HSE06 gives FeRuS$_4$ (P2/m, monoclinic) (+1% equibiaxial strain in (010)) a calculated band gap of 1.8 eV.
r²SCAN+D3(BJ) gives InTe (P-6m2) a calculated band gap of 0.6 eV. In experiments on InTe (tetragonal TlSe-type, I4/mcm), the band gap is 0.4 eV (77 K, scanning tunnelling spectroscopy).
RPBE gives O$_3$PbRu (Pm$\bar{3}$m, cubic) (external pressure of 10 GPa) a calculated band gap of 0.0 eV.
HSE06@PBE predicts that ordered Hf$_{0.75}$Zr$_{0.25}$O$_2$ (P$\bar{4}$2m, tetragonal) (uniaxial [001] strain of -1%) has a calculated band gap of 6.3 eV.
GW (G₀W₀@PBE) predicts that ordered Cd$_{0.5}$Zn$_{0.5}$S (P$\bar{4}$m2, tetragonal) has a calculated band gap of 2.2 eV.
PBE gives CoGeMo (P$\bar{6}$2m, hexagonal) a calculated band gap of 0.0 eV.
PBE0 predicts that HfO$_8$Sn$_3$ (Pm, monoclinic) (lattice fixed to that of HfTi$_3$O$_8$) has a calculated band gap of 4.5 eV.
SCAN gives ordered In$_{0.5}$GaAl$_{0.5}$O$_3$ (R3, rhombohedral) (ordered, space group R3, 42% unlike pairs) a calculated band gap of 3.0 eV.
HSEsol gives SSeTi (P3m1, trigonal) (lattice fixed to that of HfSSe) a calculated band gap of 0.9 eV.
LDA gives Janus SSeSn a calculated band gap of 0.5 eV. In experiments on SSeSn (alloy, P-3m1), the band gap is 1.59 eV (nanostructure, diffuse reflectance).
HSE06 predicts that GeO$_8$Ti$_3$ (P312, trigonal) (uniaxial [0001] strain of -4.5%) has a calculated band gap of 5.3 eV.
PBE predicts that Fe$_5$Ni (R$\bar{3}$m, rhombohedral) (+0.8% equibiaxial strain in (11$\bar{2}$0)) has a calculated band gap of 0.0 eV.